tetragonal W5Ti4 (space group I4/mmm, no. 139) by PBEsol -> lowest optical-branch frequency at the BZ center (negative for an imaginary mode) 106.0 cm⁻¹
rhombohedral ZrRb2I3Br3 (space group R-3m, no. 166), P = 3 GPa by LDA -> calculated minimum direct band gap 1.493 eV
triclinic C7H7BrN2S (space group P-1, no. 2), P = 3 GPa by HSE06+D3 -> unit cell dimension a 4.968 Å, unit-cell parameter b 8.339 Å, c-axis length 9.029 Å, density ρ 2.100 g/cm^3, average distance from each atom to its closest neighbor 1.187 Å, minimum distance from Br to its nearest neighbors 1.875 Å; vs measured: C7H7BrN2S (P-1): a = 5.531, b = 8.532, c = 9.425 Å (single crystal, 100 K, single-crystal X-ray diffraction, on the paper's own axes)
triclinic UBa2Na2O2S4 (space group P-1, no. 2), biaxially strained by +1.5% in the (001) plane by PBEsol -> strain energy E_s 2.150 meV atom⁻¹, average in-plane stress (tensile positive) 0.980 GPa
MgAu2F8 (space group I422) by PBEsol -> ΔE_f -1.7 eV per atom
rhombohedral MnPbZnMgO6 (space group R3, no. 146) by HLE17 (remark: doubtful) -> hole eff. mass (directional harmonic avg.) 3.062 m0
tetragonal IrCo5 (space group P4/mmm, no. 123), biaxially strained by -1% in the (001) plane by OFR2 -> near-Fermi-level density of states (DOS, window half-width ≈ 0.2 eV) 1.224 states/eV per atom, spin polarisation of the electronic states near the Fermi level -45.59 %, max. atomic spin moment m_s 1.738 Bohr magnetons
trigonal Ga3In5Se7S (space group P3m1, no. 156), biaxially strained by +0.8% in the (0001) plane by HSE06+D3 -> average volume per atom 28 Å^3/atom
monoclinic PbCo (space group C2/m, no. 12) by PBEsol -> near-Fermi-level density of states (DOS, window half-width ≈ 0.2 eV) 0.824 states/eV per atom
monoclinic C13H9BrN2O2Te (space group P21/c, no. 14) by rVV10 -> average volume per atom 11 Å^3/atom
orthorhombic FeLa3O6 (space group Cmc21, no. 36), FM state by optB88-vdW -> max. atomic spin moment m_s 3.825 Bohr magnetons
tetragonal CoRuSc4 (space group P4/mmm, no. 123) by PBEsol -> near-Fermi-level density of states (DOS, window half-width ≈ 0.2 eV) 0.710 states/eV per atom, spin polarisation of the electronic states near the Fermi level -1.53 %, max. atomic spin moment m_s 0.684 Bohr magnetons, MAE per atom (> 0 for easy axis) 0.000 meV atom⁻¹, MAE density (easy axis if positive) -0.002 MJ/m³, element-resolved orbital moment for the most magnetic element 0.034 Bohr magnetons
monoclinic H6InGaN2F6 (space group Cm, no. 8), (001) in-plane biaxial strain of +2%, no out-of-plane cell relaxation by r2SCAN -> m_e* 0.56 m0
tetragonal ZrFeF6 (space group P4/mmm, no. 123), ordered, space group P4/mmm, 33% unlike pairs by r2SCAN -> magnetization M 0.5 Bohr magnetons per atom
cubic Rb2SiH6 (space group Fm-3m, no. 225) by BLYP -> K_0 15 GPa
monoclinic Lu4PAsSb2 (space group P2/m, no. 10) by r2SCAN-L -> calculated bandgap 0.0 eV